{"formula": "fcc Ni", "xc": "LDA", "elastic constant C12 [GPa]": 216.8, "elastic constant C44 [GPa]": 166.2, "largest spin moment on one atom [μB]": 0.565, "Poisson's ratio (Hill average)": 0.305, "longitudinal speed of sound in a polycrystal [km/s]": 6.582, "transverse speed of sound in a polycrystal [km/s]": 3.488, "experiment": "C12 = 147 GPa (fcc, single crystal), C44 = 124.7 GPa (single crystal, 293 K, adiabatic), ordered moment = 0.62 μB (for Ni, neutron scattering), Poisson's ratio = 0.31 (fcc), longitudinal speed of sound = 6040 m/s (298 K), transverse speed of sound = 3.13 km/s (polycrystal)"}
{"formula": "beta-Co", "xc": "PBEsol", "elastic constant C12 [GPa]": 199.2, "elastic constant C44 [GPa]": 165.5, "largest spin moment on one atom [μB]": 1.618, "experiment": "C12 = 160 GPa (298 K), C44 = 92 GPa (298 K); Co (cubic close-packed (fcc), nanocrystalline, Fm-3m): ordered moment = 1.8 μB (film, 21.6 nm, for Co, 300 K, SQUID magnetometry)"}
{"formula": "bcc Fe", "sg": "Im-3m", "xc": "PBEsol", "elastic constant C12 [GPa]": 175.9, "elastic constant C44 [GPa]": 125.4, "largest spin moment on one atom [μB]": 2.101, "Poisson's ratio (Hill average)": 0.303, "longitudinal speed of sound in a polycrystal [km/s]": 6.525, "transverse speed of sound in a polycrystal [km/s]": 3.469, "experiment": "C12 = 140 GPa (α, 298 K), C44 = 116.6 GPa (bcc, single crystal, 300 K, adiabatic), ordered moment = 2.2 μB (for Fe, neutron scattering), Poisson's ratio = 0.28 (α, 293 K), longitudinal speed of sound = 5950 m/s (polycrystal, electrolytic), transverse speed of sound = 3220 m/s"}